PET-OMat-S (machine-learned potential) run on Ti2SiGe (space group P2/m) (remark: without LO-TO splitting) finished: highest zone-center phonon frequency = 354 cm⁻¹
HSE06@PBE run on Ba2LaNbO6 (space group C2/m), -3% biaxial strain in the (100) plane, other dimensions held finished: computed band gap = 5.11 eV
PBE0@PBE run on AlIn₂P₂As (space group No. 44) finished: computed band gap = 2.36 eV
SevenNet-l3i5 (machine-learned potential) run on Ti₃SrBa₂O₉ (space group No. 65), -1.6% uniaxial strain along [100] finished: energy relative to the unstrained cell = 2.654 meV/atom, uniaxial stress, positive in tension = -4.162 GPa
MACE-MPA-0 (machine-learned potential) run on CoWGe₂Si₂ (space group No. 123) finished: bulk modulus = 174 GPa
GGA-PBEsol run on hexagonal WO3 (space group P6/mmm), +1% uniaxial strain along [1-100] finished: mean electron effective mass = 0.25 electron masses [expt.: unstrained WO3 (P21/c): electron mass 0.9 m_e (298 K, approximate value)]
GGA-PBE run on HfZrSi2 (space group Pmc21), +0.8% biaxial strain in the (010) plane finished: density of states within about 0.2 eV of the Fermi level = 0.251 states/eV per atom, energy relative to the unstrained cell = 2.049 meV/atom, mean in-plane stress, positive in tension = 2.369 GPa
PBE+U run on FeCdNa₂F₇ (space group No. 74) finished: net magnetic moment = 0.00 μB per atom
rVV10 run on Mo₂S₂SeTe (space group No. 156), +0.5% biaxial strain in the (0001) plane finished: volume = 21.3 Å³ per atom
GGA-PBEsol run on YInSiMoS8 (space group I-4m2) finished: formation energy = -0.67 eV per atom
GGA-PBEsol run on ZnScInO₄ (space group No. 160), -2% uniaxial strain along [11-20] finished: mean electron effective mass = 0.26 electron masses
GGA-PBE run on delafossite CrPdO₂, +2.4% shear strain between [0001] and [1-100] (remark: not the ground state) finished: mean distance to the nearest neighbour = 1.993 Å, shortest distance from Cr to its first shell of neighbours = 1.982 Å, longest distance from Cr to its first shell of neighbours = 1.987 Å
CHGNet 0.3.0 (machine-learned potential) run on cubic lead titanium oxide (space group No. 221) finished: volume = 12.6 Å³ per atom [expt.: PbTiO3 (P4mm): volume 12.66 Å³/atom (90 K, diffraction)]
GGA-PBEsol run on ZnCd₂SnO₄ (space group No. 156) finished: formation energy = -1.05 eV per atom
PET-OMAD-S (machine-learned potential) run on NbSe2, sheet, +2% uniaxial strain along a shortest lattice vector finished: energy relative to the unstrained cell = 2.338 meV/atom, uniaxial stress, positive in tension = 1.087 N/m
LDA run on NiAs-type vanadium phosphide (space group No. 194) finished: density of states within about 0.2 eV of the Fermi level = 0.601 states/eV per atom, mean Fermi velocity = 2.621 10⁵ m/s